DFT results

Crystal & Space group & System & Functional & Remark & Result & experimental value \\
\hline
BeF2 & P42/nmc & temperature: 300 & Boltzmann equation in r²SCAN+rVV10 & - & mean lattice thermal conductivity at 300 K by the Boltzmann equation in r2SCAN 22.30 W/(m K); lattice thermal conductivity in its worst direction at 300 K by the Boltzmann equation in r2SCAN 0.67 W/(m K); ratio of the lattice thermal conductivity in r2SCAN with dispersion forces at 300 K in the best direction to that in the worst 49.8; mean width of the phonons, as a share of their frequency, in r2SCAN with dispersion forces at 300 K 1.8 %; share of the lattice thermal conductivity that is tunnelling between modes at 300 K by the Boltzmann equation in r2SCAN 1.00 % & - \\
PbAl$_{2}$O$_{4}$ & Ama2 & temperature: 300 & Boltzmann equation in r²SCAN & - & mean lattice thermal conductivity at 300 K by the Boltzmann equation in r2SCAN 2.25 W/(m K); lattice thermal conductivity in its worst direction at 300 K by the Boltzmann equation in r2SCAN 1.91 W/(m K); ratio of the best direction's lattice thermal conductivity to the worst's at 300 K by the Boltzmann equation in r2SCAN 1.50; mean width of the phonons, as a share of their frequency, in r2SCAN at 300 K 2.8 %; share of the lattice thermal conductivity that is tunnelling between modes at 300 K by the Boltzmann equation in r2SCAN 16.36 % & - \\
Cs$_{2}$HgZn$_{2}$SiTe$_{6}$ & C2/c & temperature: 300 & Boltzmann equation in r²SCAN+rVV10 & - & mean lattice thermal conductivity at 300 K by the Boltzmann equation in r2SCAN 0.38 W/(m K); lattice thermal conductivity in its worst direction at 300 K by the Boltzmann equation in r2SCAN 0.24 W/(m K); ratio of the best direction's lattice thermal conductivity to the worst's at 300 K by the Boltzmann equation in r2SCAN 1.95; mean width of the phonons, as a share of their frequency, in r2SCAN with dispersion forces at 300 K 3.5 %; share of the lattice thermal conductivity that is tunnelling between modes in r2SCAN with dispersion forces at 300 K 34 % & - \\
BaMnO3 & Pnma & temperature: 300 & Boltzmann equation in r²SCAN & without scattering by spins & mean lattice thermal conductivity at 300 K by the Boltzmann equation in r2SCAN 11.85 W/(m K); lattice thermal conductivity in r2SCAN at 300 K in the worst direction 2.33 W/(m K); ratio of the lattice thermal conductivity in r2SCAN at 300 K in the best direction to that in the worst 13.2 & - \\
Tl$_{2}$InGaTe$_{4}$ & P4/nbm & temperature: 300 & Boltzmann equation in r²SCAN+rVV10 & - & mean lattice thermal conductivity at 300 K by the Boltzmann equation in r2SCAN 0.41 W/(m K); lattice thermal conductivity in its worst direction at 300 K by the Boltzmann equation in r2SCAN 0.24 W/(m K); ratio of the best direction's lattice thermal conductivity to the worst's at 300 K by the Boltzmann equation in r2SCAN 3.11; mean width of the phonons, as a share of their frequency, at 300 K by the Boltzmann equation in r2SCAN 6.62 %; share of the lattice thermal conductivity that is tunnelling between modes at 300 K by the Boltzmann equation in r2SCAN 19.70 % & - \\
lepidocrocite-type VO(OH) & Cmc2$_{1}$ & temperature: 300 & Boltzmann equation in r²SCAN+rVV10 & without scattering by spins & mean lattice thermal conductivity at 300 K by the Boltzmann equation in r2SCAN 19.73 W/(m K); lattice thermal conductivity in r2SCAN with dispersion forces at 300 K in the worst direction 5.51 W/(m K); ratio of the best direction's lattice thermal conductivity to the worst's at 300 K by the Boltzmann equation in r2SCAN 4.99 & - \\
ZrSnO$_{4}$ & Cmmm & temperature: 300 & Boltzmann equation in r²SCAN & - & mean lattice thermal conductivity at 300 K by the Boltzmann equation in r2SCAN 29.47 W/(m K); lattice thermal conductivity in r2SCAN at 300 K in the worst direction 23.7 W/(m K); ratio of the best direction's lattice thermal conductivity to the worst's at 300 K by the Boltzmann equation in r2SCAN 1.66; mean width of the phonons, as a share of their frequency, at 300 K by the Boltzmann equation in r2SCAN 1.30 %; share of the lattice thermal conductivity that is tunnelling between modes at 300 K by the Boltzmann equation in r2SCAN 1.00 % & - \\
In$_{6}$WO$_{12}$ & R-3 & temperature: 300 & Boltzmann equation in r²SCAN & - & mean lattice thermal conductivity at 300 K by the Boltzmann equation in r2SCAN 3.40 W/(m K); lattice thermal conductivity in its worst direction at 300 K by the Boltzmann equation in r2SCAN 3.10 W/(m K); ratio of the best direction's lattice thermal conductivity to the worst's at 300 K by the Boltzmann equation in r2SCAN 1.29; mean width of the phonons, as a share of their frequency, in r2SCAN at 300 K 4.0 %; share of the lattice thermal conductivity that is tunnelling between modes in r2SCAN at 300 K 20 % & - \\
hollandite TiO$_{2}$ & I4/m & temperature: 300 & Boltzmann equation in r²SCAN & - & mean lattice thermal conductivity at 300 K by the Boltzmann equation in r2SCAN 5.64 W/(m K); lattice thermal conductivity in r2SCAN at 300 K in the worst direction 3.98 W/(m K); ratio of the lattice thermal conductivity in r2SCAN at 300 K in the best direction to that in the worst 2.2; mean width of the phonons, as a share of their frequency, in r2SCAN at 300 K 4.6 %; share of the lattice thermal conductivity that is tunnelling between modes at 300 K by the Boltzmann equation in r2SCAN 10.68 % & TiO2 (phase not stated): thermal conductivity = 3.4 W/(m K) (ceramic, commercial substrate) \\
CaTiTa$_{3}$V$_{2}$Co$_{2}$Ru$_{4}$Sb$_{7}$ & R3m & temperature: 300 & Boltzmann equation in r²SCAN & - & mean lattice thermal conductivity at 300 K by the Boltzmann equation in r2SCAN 6.88 W/(m K); lattice thermal conductivity in r2SCAN at 300 K in the worst direction 2.78 W/(m K); ratio of the lattice thermal conductivity in r2SCAN at 300 K in the best direction to that in the worst 3.2; mean width of the phonons, as a share of their frequency, in r2SCAN at 300 K 0.6 %; share of the lattice thermal conductivity that is tunnelling between modes at 300 K by the Boltzmann equation in r2SCAN 2.59 % & - \\
Si3BAs5 & C2/m & temperature: 300 & Boltzmann equation in r²SCAN & - & mean lattice thermal conductivity at 300 K by the Boltzmann equation in r2SCAN 19.61 W/(m K); lattice thermal conductivity in r2SCAN at 300 K in the worst direction 4.45 W/(m K); ratio of the lattice thermal conductivity in r2SCAN at 300 K in the best direction to that in the worst 9.6; mean width of the phonons, as a share of their frequency, in r2SCAN at 300 K 0.4 %; share of the lattice thermal conductivity that is tunnelling between modes at 300 K by the Boltzmann equation in r2SCAN 0.00 % & - \\
LaYO$_{2}$Te & I4mm & temperature: 300, grain: 20 & Boltzmann equation in r²SCAN & - & mean lattice thermal conductivity at 300 K by the Boltzmann equation in r2SCAN 5.22 W/(m K); lattice thermal conductivity in its worst direction at 300 K by the Boltzmann equation in r2SCAN 2.45 W/(m K); ratio of the best direction's lattice thermal conductivity to the worst's at 300 K by the Boltzmann equation in r2SCAN 2.69; mean width of the phonons, as a share of their frequency, at 300 K by the Boltzmann equation in r2SCAN 1.89 %; share of the lattice thermal conductivity that is tunnelling between modes at 300 K by the Boltzmann equation in r2SCAN 2.44 %; mean lattice thermal conductivity in r2SCAN at 300 K in grains of 20 nm 3.1 W/(m K) & - \\
Cu$_{2}$ZnSiTe$_{4}$ & I-4 & temperature: 300 & Boltzmann equation in r²SCAN & - & mean lattice thermal conductivity at 300 K by the Boltzmann equation in r2SCAN 7.79 W/(m K); lattice thermal conductivity in its worst direction at 300 K by the Boltzmann equation in r2SCAN 7.74 W/(m K); ratio of the best direction's lattice thermal conductivity to the worst's at 300 K by the Boltzmann equation in r2SCAN 1.01; mean width of the phonons, as a share of their frequency, at 300 K by the Boltzmann equation in r2SCAN 1.14 %; share of the lattice thermal conductivity that is tunnelling between modes at 300 K by the Boltzmann equation in r2SCAN 1.03 % & - \\
SnGe$_{2}$O$_{6}$ & P4$_{2}$/mnm & temperature: 300, grain: 20 & Boltzmann equation in r²SCAN & - & mean lattice thermal conductivity at 300 K by the Boltzmann equation in r2SCAN 24.46 W/(m K); lattice thermal conductivity in its worst direction at 300 K by the Boltzmann equation in r2SCAN 22.69 W/(m K); ratio of the best direction's lattice thermal conductivity to the worst's at 300 K by the Boltzmann equation in r2SCAN 1.23; mean width of the phonons, as a share of their frequency, at 300 K by the Boltzmann equation in r2SCAN 0.99 %; share of the lattice thermal conductivity that is tunnelling between modes at 300 K by the Boltzmann equation in r2SCAN 2.05 %; mean lattice thermal conductivity in r2SCAN at 300 K in grains of 20 nm 8 W/(m K) & - \\
Ba$_{3}$TeO$_{6}$ & I4$_{1}$/a & temperature: 300 & Boltzmann equation in r²SCAN+rVV10 & - & mean lattice thermal conductivity at 300 K by the Boltzmann equation in r2SCAN 0.94 W/(m K); lattice thermal conductivity in its worst direction at 300 K by the Boltzmann equation in r2SCAN 0.82 W/(m K); ratio of the best direction's lattice thermal conductivity to the worst's at 300 K by the Boltzmann equation in r2SCAN 1.22; mean width of the phonons, as a share of their frequency, in r2SCAN with dispersion forces at 300 K 3.3 %; share of the lattice thermal conductivity that is tunnelling between modes in r2SCAN with dispersion forces at 300 K 44 % & - \\
CuHg$_{2}$AlTe$_{4}$ & I-42m & temperature: 300 & Boltzmann equation in r²SCAN & - & mean lattice thermal conductivity at 300 K by the Boltzmann equation in r2SCAN 1.46 W/(m K); lattice thermal conductivity in its worst direction at 300 K by the Boltzmann equation in r2SCAN 1.02 W/(m K); ratio of the best direction's lattice thermal conductivity to the worst's at 300 K by the Boltzmann equation in r2SCAN 1.65; mean width of the phonons, as a share of their frequency, in r2SCAN at 300 K 4.1 %; share of the lattice thermal conductivity that is tunnelling between modes at 300 K by the Boltzmann equation in r2SCAN 5.69 % & - \\
Al$_{2}$Si$_{5}$C$_{5}$N$_{2}$ & R3m & temperature: 300, grain: 20 & Boltzmann equation in r²SCAN & - & mean lattice thermal conductivity at 300 K by the Boltzmann equation in r2SCAN 244.80 W/(m K); lattice thermal conductivity in its worst direction at 300 K by the Boltzmann equation in r2SCAN 184.61 W/(m K); ratio of the best direction's lattice thermal conductivity to the worst's at 300 K by the Boltzmann equation in r2SCAN 1.49; mean width of the phonons, as a share of their frequency, at 300 K by the Boltzmann equation in r2SCAN 0.15 %; share of the lattice thermal conductivity that is tunnelling between modes at 300 K by the Boltzmann equation in r2SCAN 0.40 %; mean lattice thermal conductivity in r2SCAN at 300 K in grains of 20 nm 29.05 W/(m K) & - \\
Be4GeTe5 & P3m1 & temperature: 300 & Boltzmann equation in r²SCAN+rVV10 & - & mean lattice thermal conductivity at 300 K by the Boltzmann equation in r2SCAN 11.20 W/(m K); lattice thermal conductivity in r2SCAN with dispersion forces at 300 K in the worst direction 2.35 W/(m K); ratio of the lattice thermal conductivity in r2SCAN with dispersion forces at 300 K in the best direction to that in the worst 6.7; mean width of the phonons, as a share of their frequency, in r2SCAN with dispersion forces at 300 K 0.5 %; share of the lattice thermal conductivity that is tunnelling between modes at 300 K by the Boltzmann equation in r2SCAN 0.93 % & - \\
Al$_{3}$CrO$_{6}$ & R3 & temperature: 300, grain: 20 & Boltzmann equation in r²SCAN & without scattering by spins & mean lattice thermal conductivity at 300 K by the Boltzmann equation in r2SCAN 28.43 W/(m K); lattice thermal conductivity in its worst direction at 300 K by the Boltzmann equation in r2SCAN 27.92 W/(m K); ratio of the best direction's lattice thermal conductivity to the worst's at 300 K by the Boltzmann equation in r2SCAN 1.05; mean lattice thermal conductivity in r2SCAN at 300 K in grains of 20 nm 8.7 W/(m K) & - \\
GaO & Imm2 & temperature: 300 & Boltzmann equation in r²SCAN & - & mean lattice thermal conductivity at 300 K by the Boltzmann equation in r2SCAN 32.25 W/(m K); lattice thermal conductivity in r2SCAN at 300 K in the worst direction 22.35 W/(m K); ratio of the lattice thermal conductivity in r2SCAN at 300 K in the best direction to that in the worst 1.9; mean width of the phonons, as a share of their frequency, in r2SCAN at 300 K 0.8 %; share of the lattice thermal conductivity that is tunnelling between modes at 300 K by the Boltzmann equation in r2SCAN 0.00 % & - \\
Al$_{2}$Si$_{2}$O$_{7}$ & C2/c & temperature: 300 & Boltzmann equation in r²SCAN & - & mean lattice thermal conductivity at 300 K by the Boltzmann equation in r2SCAN 21.63 W/(m K); lattice thermal conductivity in r2SCAN at 300 K in the worst direction 19.9 W/(m K); ratio of the best direction's lattice thermal conductivity to the worst's at 300 K by the Boltzmann equation in r2SCAN 1.20; mean width of the phonons, as a share of their frequency, at 300 K by the Boltzmann equation in r2SCAN 0.74 %; share of the lattice thermal conductivity that is tunnelling between modes at 300 K by the Boltzmann equation in r2SCAN 2.51 % & - \\
Cs2Cr3Te4 & C2/c & temperature: 300 & Boltzmann equation in r²SCAN & without scattering by spins & mean lattice thermal conductivity at 300 K by the Boltzmann equation in r2SCAN 0.50 W/(m K); lattice thermal conductivity in its worst direction at 300 K by the Boltzmann equation in r2SCAN 0.21 W/(m K); ratio of the best direction's lattice thermal conductivity to the worst's at 300 K by the Boltzmann equation in r2SCAN 3.29 & - \\
CuZnAuSiTe4 & I-4 & temperature: 300 & Boltzmann equation in r²SCAN & - & mean lattice thermal conductivity at 300 K by the Boltzmann equation in r2SCAN 1.04 W/(m K); lattice thermal conductivity in its worst direction at 300 K by the Boltzmann equation in r2SCAN 0.84 W/(m K); ratio of the best direction's lattice thermal conductivity to the worst's at 300 K by the Boltzmann equation in r2SCAN 1.36; mean width of the phonons, as a share of their frequency, at 300 K by the Boltzmann equation in r2SCAN 4.20 %; share of the lattice thermal conductivity that is tunnelling between modes at 300 K by the Boltzmann equation in r2SCAN 8.45 % & - \\
Li$_{2}$WN$_{2}$ & P6$_{3}$/mmc & temperature: 300 & Boltzmann equation in r²SCAN & - & mean lattice thermal conductivity at 300 K by the Boltzmann equation in r2SCAN 58.40 W/(m K); lattice thermal conductivity in r2SCAN at 300 K in the worst direction 12.97 W/(m K); ratio of the lattice thermal conductivity in r2SCAN at 300 K in the best direction to that in the worst 6.3; mean width of the phonons, as a share of their frequency, in r2SCAN at 300 K 0.4 %; share of the lattice thermal conductivity that is tunnelling between modes at 300 K by the Boltzmann equation in r2SCAN 0.21 % & - \\
PbSnS$_{2}$ & P2$_{1}$/c & temperature: 300 & Boltzmann equation in r²SCAN+rVV10 & - & mean lattice thermal conductivity at 300 K by the Boltzmann equation in r2SCAN 1.32 W/(m K); lattice thermal conductivity in its worst direction at 300 K by the Boltzmann equation in r2SCAN 0.89 W/(m K); ratio of the best direction's lattice thermal conductivity to the worst's at 300 K by the Boltzmann equation in r2SCAN 1.81; mean width of the phonons, as a share of their frequency, at 300 K by the Boltzmann equation in r2SCAN 3.18 %; share of the lattice thermal conductivity that is tunnelling between modes at 300 K by the Boltzmann equation in r2SCAN 13.73 % & PbSnS2 (alloy, Pnma): thermal conductivity = 0.4 W/(m K) (95% dense, 295 K, laser flash) \\
WO3 & P6 & temperature: 300 & Boltzmann equation in r²SCAN & - & mean lattice thermal conductivity at 300 K by the Boltzmann equation in r2SCAN 3.78 W/(m K); lattice thermal conductivity in its worst direction at 300 K by the Boltzmann equation in r2SCAN 1.94 W/(m K); ratio of the best direction's lattice thermal conductivity to the worst's at 300 K by the Boltzmann equation in r2SCAN 3.83; mean width of the phonons, as a share of their frequency, at 300 K by the Boltzmann equation in r2SCAN 2.66 %; share of the lattice thermal conductivity that is tunnelling between modes at 300 K by the Boltzmann equation in r2SCAN 21.48 % & - \\
CsInAs4 & C2 & temperature: 300 & Boltzmann equation in r²SCAN+rVV10 & - & mean lattice thermal conductivity at 300 K by the Boltzmann equation in r2SCAN 1.36 W/(m K); lattice thermal conductivity in its worst direction at 300 K by the Boltzmann equation in r2SCAN 0.56 W/(m K); ratio of the best direction's lattice thermal conductivity to the worst's at 300 K by the Boltzmann equation in r2SCAN 3.71; mean width of the phonons, as a share of their frequency, at 300 K by the Boltzmann equation in r2SCAN 1.70 %; share of the lattice thermal conductivity that is tunnelling between modes at 300 K by the Boltzmann equation in r2SCAN 3.32 % & - \\
AlWSi$_{2}$ON$_{4}$F & R3m & temperature: 300 & Boltzmann equation in r²SCAN+rVV10 & - & mean lattice thermal conductivity at 300 K by the Boltzmann equation in r2SCAN 39.35 W/(m K); mean width of the phonons, as a share of their frequency, at 300 K by the Boltzmann equation in r2SCAN 8.00 %; share of the lattice thermal conductivity that is tunnelling between modes at 300 K by the Boltzmann equation in r2SCAN 0.89 % & - \\
ZnTeO3 & Pbca & temperature: 300 & Boltzmann equation in r²SCAN+rVV10 & - & mean lattice thermal conductivity at 300 K by the Boltzmann equation in r2SCAN 1.95 W/(m K); lattice thermal conductivity in its worst direction at 300 K by the Boltzmann equation in r2SCAN 1.36 W/(m K); ratio of the best direction's lattice thermal conductivity to the worst's at 300 K by the Boltzmann equation in r2SCAN 1.77; mean width of the phonons, as a share of their frequency, in r2SCAN with dispersion forces at 300 K 3.5 %; share of the lattice thermal conductivity that is tunnelling between modes in r2SCAN with dispersion forces at 300 K 21 % & - \\
sulvanite-type Cu$_{3}$VTe$_{4}$ & - & temperature: 300, grain: 50 & Boltzmann equation in r²SCAN+rVV10 & - & mean lattice thermal conductivity at 300 K by the Boltzmann equation in r2SCAN 6.87 W/(m K); lattice thermal conductivity in its worst direction at 300 K by the Boltzmann equation in r2SCAN 6.87 W/(m K); ratio of the best direction's lattice thermal conductivity to the worst's at 300 K by the Boltzmann equation in r2SCAN 1.00; mean width of the phonons, as a share of their frequency, at 300 K by the Boltzmann equation in r2SCAN 0.76 %; share of the lattice thermal conductivity that is tunnelling between modes at 300 K by the Boltzmann equation in r2SCAN 0.74 %; mean lattice thermal conductivity in r2SCAN with dispersion forces at 300 K in grains of 50 nm 2.5 W/(m K) & - \\
PbHfO$_{4}$ & Cmmm & temperature: 300, grain: 20 & Boltzmann equation in r²SCAN & - & mean lattice thermal conductivity at 300 K by the Boltzmann equation in r2SCAN 21.89 W/(m K); lattice thermal conductivity in its worst direction at 300 K by the Boltzmann equation in r2SCAN 17.10 W/(m K); ratio of the best direction's lattice thermal conductivity to the worst's at 300 K by the Boltzmann equation in r2SCAN 1.67; mean width of the phonons, as a share of their frequency, at 300 K by the Boltzmann equation in r2SCAN 1.39 %; share of the lattice thermal conductivity that is tunnelling between modes at 300 K by the Boltzmann equation in r2SCAN 1.21 %; mean lattice thermal conductivity in r2SCAN at 300 K in grains of 20 nm 7.8 W/(m K) & - \\
Cs3AsTe3 & C2/c & temperature: 300 & Boltzmann equation in r²SCAN+rVV10 & - & mean lattice thermal conductivity at 300 K by the Boltzmann equation in r2SCAN 0.26 W/(m K); lattice thermal conductivity in its worst direction at 300 K by the Boltzmann equation in r2SCAN 0.23 W/(m K); ratio of the best direction's lattice thermal conductivity to the worst's at 300 K by the Boltzmann equation in r2SCAN 1.30; mean width of the phonons, as a share of their frequency, in r2SCAN with dispersion forces at 300 K 5.3 %; share of the lattice thermal conductivity that is tunnelling between modes in r2SCAN with dispersion forces at 300 K 46 % & - \\